Calculated properties

Crystal, Space group, System, Functional, Remark, Result, experiment
Ag1 Cu1 In4, #97, -, SevenNet-l3i5 (machine-learned potential), -, volume per atom 21.9 Å^3/atom, -
Ag1 As2 Cu1 S2, #31, "neutral Vac_Ag, 24 atoms per supercell", DFT (PBEsol), doubtful, "near-Fermi-level density of states (DOS, window half-width ≈ 0.4 eV) 0.177 states/eV per atom", -
Sb1 Th1, -, "slab cut parallel to the (001) plane, t ≈ 13 Å, outermost Sb atoms replaced with Sn", DFT (PBEsol), -, mean NN distance 3.119 Å; separation of the outermost nuclei along the surface normal 9.818 Å; nearest-neighbour distance from a substitution site to the rest of the slab 3.169 Å, -
B20 FeSi(001) surface, -, 6.7 Å thick film, rev-vdW-DF2, doubtful: it includes the strain energy of another functional's geometry, surface energy γ 2.71 J/m^2, -
CsCl-type CsI, #221, -, hybrid DFT (HSE06), -, calculated energy band gap 5.03 eV, "optical gap = 5.88 eV (9 K, three-photon spectroscopy)"
D022 TaPd3, I4/mmm, -, DFT (PBE), -, unit-cell parameter a 3.926 Å; lattice constant c 8.062 Å; ρ 13.37 g/cm³; mean NN distance 2.776 Å; min. internuclear distance 2.776 Å, "a = 3.88, c = 7.978 Å (D022)"
Cr1 P1 Ti1, #189, "As_P (6-fold site), 11.1% As substitution", DFT (PBEsol), -, "near-Fermi-level density of states (DOS, window half-width ≈ 0.4 eV) 0.623 states/eV per atom", -
Al1 As4 B1 Ga2, #6, -, DFT (PBE), -, calculated energy band gap 0.49 eV, -
Mg1 O4 Zn3, #156, "neutral Vac_O (site 2 of 4), relative to the pure elements, supercell of 32 atoms", PBE+D3, -, E_form 4.67 eV, -
NbRuSb half-Heusler(110) surface, -, 6.6 Å thick film, MACE-MPA-0 (machine-learned potential), -, surface energy γ 1.67 J/m^2, -
La1 O3 Y1(11-20) surface, #156, 3.8 Å thick film, optB88-vdW, doubtful: it includes the strain energy of another functional's geometry, surface energy γ 1.24 J/m^2, -
marcasite-type OsP2, Pnnm, -, revTPSS, -, ΔEf -0.50 eV per atom, formation enthalpy = -33 kcal/mol (298 K)